Simulation summary

Task: estimate the r2SCAN meta-GGA result for a (001) slab of Fe2YGe2 (I4/mmm, #139).
Answer: surface energy 1.62 J/m²

Task: estimate the r2SCAN+rVV10 result for CoNiMgCuSe4 (P2_1/m, #11) (remark: the magnetic order is undecided).
Answer: net moment 0.05 μB per atom

Q: What does r2SCAN+DMFT at 600 K with a fixed double counting give for Al6CrTi11N6 (P31m, #157) (double counting: fixed, bands: r2scan, kelvin: 600)?
A: The magnetic ions' share of the states at the poorer edge of the gap by DMFT, taken as 0 if there is no gap or a wide band sets it is 0.00 %.

Task: estimate the r2SCAN+rVV10 result for Sn2Cu3O5 (P4/nmm, #129).
Answer: net moment 0.00 μB per atom

Q: What does r2SCAN meta-GGA give for perovskite ScGdO3?
A: The shear modulus is 89 GPa and the Young's modulus is 228 GPa.

Q: What does r2SCAN+rVV10 give for Ni2GeS4 (Fd-3m, #227)?
A: The largest atomic moment is 1.30 μB, the magnetisation is 0.00 T, the size of the spin polarisation at Fermi level is 0.00 % and the lead of parallel spins over the best other order is -74.2 meV per magnetic atom.

Task: estimate the r2SCAN+rVV10 result for Ni4CuSe5 (Cmc2_1, #36).
Answer: density 6.90 g/cm³, energy above competing phases 14 meV/atom, cohesive energy 4.05 eV/atom and states at Fermi level 0.42 per eV per atom

Q: What does r2SCAN meta-GGA give for NiMn3Sc2 (R-3m, #166)?
A: The calculated band gap is 0.00 eV.

Task: estimate the r2SCAN meta-GGA result for Al3CuO6 (P-3m1, #164) (remark: the magnetic order is undecided).
Answer: largest atomic moment 1.02 μB, magnetisation 0.25 T and lead of parallel spins over the best other order 0.0 meV per magnetic atom

Task: estimate the DFT (PBEsol) result for NiTcW2TaZr3C4 (P4mm, #99).
Answer: bulk modulus 268 GPa

Q: What does r2SCAN+rVV10 give for AlTiNS2 (P-3m1)?
A: The energy of formation is -1.51 eV per atom.

Task: estimate the r2SCAN+DMFT on the frontier bands at 600 K, paramagnetic result for Cr2GeO6 (P4_2/mnm, #136) (bands: r2scan, kelvin: 600).
Answer: lasting local moment by DMFT on the frontier bands 2 μB

Task: estimate the r2SCAN meta-GGA result for ScLa3Ge3 (Cc, #9) (remark: the magnetic order is undecided).
Answer: net moment 0.04 μB per atom

Q: What does r2SCAN meta-GGA give for Ga2AuMn4Hf2C3 (Cmcm, #63)?
A: The calculated band gap is 0.00 eV.

Q: What does r2SCAN+U+rVV10 give for Fe7Sb10O18Br8 (P-1, #2)?
A: The shear modulus is 14 GPa and the Young's modulus is 37 GPa.

Task: estimate the r2SCAN meta-GGA result for PtNi (Fm-3m, #225) (no spin).
Answer: energy of formation 0.51 eV per atom
When PtNi (P4/mmm) is measured, the formation enthalpy is -19 kJ/mol (298 K, calorimetry).

Task: estimate the r2SCAN+U result for TiCrCuO4 (P2_1/m, #11).
Answer: net moment 0.00 μB per atom

Q: What does r2SCAN+U give for the (221) surface of NiSO4 (Cmcm)?
A: The surface energy is 0.83 J/m².

Task: estimate the r2SCAN+U+rVV10 result for W2MoO7 (P-1).
Answer: energy of formation -2.12 eV per atom

Task: estimate the HSE06 hybrid DFT result for CaTe (P6_3/mmc, #194).
Answer: calculated band gap 2.47 eV
When CaTe (Fm-3m) is measured, the optical gap is 4.1 eV.

Task: estimate the r2SCAN meta-GGA result for Au6Ti (C2/m, #12).
Answer: largest atomic moment 0.57 μB, magnetisation 0.00 T, size of the spin polarisation at Fermi level 0.00 % and lead of parallel spins over the best other order -7 meV per magnetic atom

Q: What does r2SCAN meta-GGA give for In3Na (Pm-3m, #221)?
A: The energy of formation is -0.16 eV per atom.

Task: estimate the r2SCAN+U result for MoFe3O6 (Cm, #8).
Answer: volume 11.7 Å³ per atom

Task: estimate the r2SCAN+DMFT at 600 K with a fixed double counting result for Co6Ta6Si (R-3m, #166).
Answer: magnetic ions' share of the states at the poorer edge of the gap by DMFT, taken as 0 if there is no gap or a wide band sets it 0.00 %